Computed values

Mo3Mn3Sn2 [Pm] was studied in GGA-PBE, where its cell volume per atom equals 15 Å³/atom.
WIrCoAl [P4mm] was studied in GGA-PBEsol, where its mass density equals 14.70 g/cm³, its average distance from each atom to its closest neighbor equals 2.522 angstrom, its a equals 2.783 angstrom, its c equals 6.736 angstrom and its average distance from the W site to its 14 nearest neighbors equals 2.802 angstrom.
Within SevenNet-0 (machine-learned potential), TiCoTe₄ [P2/m] (remark: doubtful: it includes the strain energy of another functional's geometry) is found to have a formation energy of -0.4 eV/atom.
Sr₂RuSnO₆ [I4/m] (under uniaxial strain of -1.6% in the [001] direction) was studied in GGA-PBE, where its density of states within about 0.2 eV of the Fermi energy equals 0.352 states/eV per atom, its spin polarization around the Fermi energy equals -99.74 %, its largest local spin magnetic moment μ_spin equals 1.413 μB, its strain energy equals 2.105 meV/atom and its σ_uniaxial (tensile > 0) equals -3.694 GPa.
Within PBE+D3(BJ), AlB₃N₄ [Imm2] (remark: doubtful) is found to have a m_h* (harmonic average over directions) of 1.131 m₀.
Within PW91, In3GaAl2Sb6 [P-4m2] (remark: doubtful: the gap is so narrow that the bands may be inverted) is found to have a conduction-band effective mass of 0.02 m₀.
Within r2SCAN meta-GGA, InBP₂ [P3m1] (remark: without LO-TO splitting) is found to have a highest Γ-point phonon frequency of 712 cm⁻¹.
Cu₂Ag₅In₃ [Pm] (under an applied pressure of 3 GPa) was studied in r2SCAN meta-GGA, where its density of states within about 0.2 eV of the Fermi energy equals 0.295 states/eV per atom.
Within PET-MAD-S 1.6 (machine-learned potential), Mg3GaN [Pm-3m] is found to have a bulk elastic modulus of 73 GPa.
K₃IBr₂ [P-3m1] was studied in GGA-PBE, where its formation energy equals -1.8 eV/atom.
InGa₃Al₂N₆ [P3m1] (-1.5% equibiaxial strain in (0001)) was studied in GGA-PBEsol, where its strain along the (0001) plane normal equals 0.800 %.
Within GGA-PBE, SnF2 [Fm-3m] is found to have a cell volume per atom of 17 Å³/atom. In experiments on SnF2 (P212121), the volume is 18.11 Å³/atom (diffraction).
tetragonal barium acetylide was studied in r2SCAN meta-GGA, where its calculated lowest direct band-gap energy E_dir equals 2.626 eV.
ordered HgS₀.₅Te₀.₅ [Pmmn] was studied in SCAN, where its density of states within about 0.2 eV of the Fermi energy equals 0.414 states/eV per atom.
PbLaScO₄ [I4mm] (under uniaxial strain of +3% in the [001] direction, other dimensions fixed) was studied in GGA-PBEsol, where its m_h* (harmonic average over directions) equals 0.781 m₀, its strain energy equals 4.584 meV/atom and its σ_uniaxial (tensile > 0) equals 3.472 GPa.
Within HSE06@PBE, ordered AlTe₀.₅Se₀.₂₅S₀.₂₅ [Pm] (biaxially strained by +1% in the (100) plane, cell otherwise fixed) is found to have a calculated lowest direct band-gap energy E_dir of 2.103 eV.